AM05 predicts that Cu$_{3}$NiSe$_{2}$Te$_{2}$ in Cmm2 has a cell volume per atom of 21.0 Å^3/atom.

PET-MAD-S 1.6+D3(BJ) (machine-learned potential) gives Li$_{2}$S$_{2}$SiTe$_{2}$Zn in C2 a cell volume per atom of 22.8 Å^3/atom.

GGA-PBEsol predicts that CGe$_{2}$La$_{2}$NZn$_{4}$ in C2/m has a cell volume per atom of 16.8 Å^3/atom.

GGA-PBEsol predicts that MoPd$_{7}$Rh in Fmm2 has a cell volume per atom of 14.4 Å^3/atom.

HSE06+D3 gives InSe in Cmcm a cell volume per atom of 30.3 Å^3/atom.

WC predicts that A15 Nb3Ga in Pm-3n has a cell volume per atom of 16.9 Å^3/atom. Measurements on Nb3Ga (Pm-3n) find a volume of 17.21 Å³/atom (diffraction).

PET-OMat-S (machine-learned potential) gives V2Pd2AgAu in C2 a cell volume per atom of 15.2 Å^3/atom.

PET-OMAD-S (machine-learned potential) predicts that InNb$_{2}$Ru$_{3}$ in P4/mmm has a cell volume per atom of 15.7 Å^3/atom.

EAM (force field) gives Fe$_{3}$Ni$_{2}$Pt in Cmmm a cell volume per atom of 11.5 Å^3/atom.

MACE-MPA-0 (machine-learned potential) predicts that hexagonal close-packed Ni has a cell volume per atom of 10.9 Å^3/atom. When Ni (Fm-3m) is measured, the volume is 10.94 Å³/atom (diffraction).

GGA-PBEsol predicts that CuGeZr in P4/nmm has a cell volume per atom of 15.9 Å^3/atom.

r²SCAN gives Co$_{2}$Ge$_{3}$ in C2/c a cell volume per atom of 14.6 Å^3/atom.

PET-MAD-S 1.6 (machine-learned potential) gives HgPbSSe in Pm a cell volume per atom of 28.5 Å^3/atom.

PET-OMAD-S (machine-learned potential) predicts that SrMg3SnN4 in Cm has a cell volume per atom of 14.1 Å^3/atom.

BEEF-vdW gives AsSc$_{4}$Se$_{4}$ in I4/m a cell volume per atom of 22.9 Å^3/atom.

r²SCAN gives Y4As3Sb in Cmmm a cell volume per atom of 26.0 Å^3/atom.